4H-SiC (P63mc, no. 186), (10-10) slab, 5.3 Å film, hydrogen-capped by RPBE => IP 5.1 eV
rock-salt MgS (Fm-3m), As substituting for S, 1 in 27 by DFT-r2SCAN => length of lattice vector a 5.217 angstrom, average distance from the dopant site to its 6 nearest neighbors 2.665 angstrom, relative variation of the volume per atom 0.783 %
TiNbCN (R3m), (11-20) surface, 9.3 Å film by vdW-DF-C09 (remark: doubtful: it includes the strain energy of another functional's geometry) => surface energy γ 3.4 J/m2
ordered Ga0.6Al0.4As (Imm2, no. 44), (100) slab, 4.1 Å film by HSE06@PBE => IP 5.8 eV
Al4GeO8 (C2/m, no. 12), (001) slab, 22.7 Å film by HSE06@PBE => computed Eg^dir 3.992 eV
ordered Mg0.5Cd0.5Te (I-42d, no. 122), (110) slab, 6.9 Å film by optB88-vdW => CBM depth below vacuum 3.5 eV
Cd2HgSeTe2 (P3m1, no. 156) by DFT-HSE06 => computed energy band gap 0.5 eV
Li2TaNbO6 (Amm2, no. 38), (010) slab, 6.6 Å film by DFT-PBE => CBM depth below vacuum 3.9 eV
BiSbTe3, Bi(Te)^{×} (next to 3 Bi and 3 Sb) in a sheet, 20-atom cell by PBE+D3(BJ) (remark: doubtful: the moment doesn't fit the electron count, so bands are partly filled on this k-mesh) => net magnetic moment of the simulation cell (spin only) 0.669 μ_B, highest spin moment of any atom 0.162 μ_B
Mo2SSe2Te (P-3m1, no. 164), Sb(Se) (site 1 of 2), 1 in 12 by PBE+D3(BJ) (remark: doubtful) => net magnetic moment of the simulation cell (spin only) 0.494 μ_B, highest spin moment of any atom 0.054 μ_B
As4Se3S3, sheet by DFT-r2SCAN (remark: doubtful) => IP 6.0 eV
NiAsSe (P213) by DFT-PBE => length of lattice vector a 5.879 angstrom, crystallographic density Dx 6.950 g/cm^3, mean nearest-neighbour (NN) spacing 2.436 angstrom, closest atom–atom distance 2.423 angstrom; vs observed: a = 5.845 Å; NiAsSe (jolliffeite, Pa-3): density 7.1 g/cm³
InS, Ge(In) in a sheet, 12.5% Ge by DFT-PBEsol => height difference Δz between the highest and lowest atoms 5.191 angstrom, average distance from the dopant site to its 4 nearest neighbors 2.508 angstrom, areal strain based on area per atom -0.102 %
pyrite-type PtSb2 (Pa-3, no. 205), (111) slab, 3.7 Å film by DFT-PBEsol (remark: doubtful: the cells may differ in a second way, such as a distortion that only some of them made, so their differences needn't come from the stated change) => mean nearest-neighbour (NN) spacing 2.789 angstrom, slab thickness d between the centres of the outermost atoms 1.814 angstrom, closest atom–atom distance 2.789 angstrom
HfN (P63/mmc, no. 194), (10-10) slab, 10.8 Å film by DFT-PBEsol => mean nearest-neighbour (NN) spacing 2.206 angstrom, slab thickness d between the centres of the outermost atoms 9.484 angstrom, closest atom–atom distance 2.162 angstrom
MgSiO3 (C2/m, no. 12), (001) slab, 11.1 Å film by DFT-PBE => IP 6.1 eV
AgTiGe, slab model of the (10-10) surface, about 12 Å thick (on the ordered crystal's own axes) by DFT-r2SCAN => mean density of states in a window of roughly ±0.2 eV centred on EF 0.440 states/eV per atom, spin polarisation in the vicinity of the Fermi level 53.79 %, highest spin moment of any atom 0.954 μ_B
AlB5N6 (P-62m) by rVV10 => G_VRH 71.32 GPa, VRH Young's modulus 179.6 GPa
Ta2WCN2 (Amm2, no. 38), (010) slab, 17.5 Å film by MACE-MPA-0 (machine-learned potential) => surface energy γ 2.4 J/m2
HgMgSe2 (P3m1) by PBE+D3(BJ) => average electron effective mass 0.05 mₑ
Zr3CN2 (Immm, no. 71) by LAK (remark: doubtful: it includes the strain energy of another functional's geometry) => ΔEf -1.6 eV per atom
AuCuAl2 (P21/m, no. 11), (100) slab, 6.2 Å film by RPBE => E_vac − EF 4.1 eV
MgSnO2 (Pm) by r²SCAN+D3(BJ) => computed widest band gap in the vicinity of the Fermi level 1.716 eV, computed gap between the highest occupied and lowest unoccupied levels 1.716 eV
2H-AlP, (11-20) slab, 7.7 Å film by AM05 => computed Eg^dir 1.802 eV; vs observed: bulk AlP (F-43m): smallest direct gap 3.6 eV (298 K)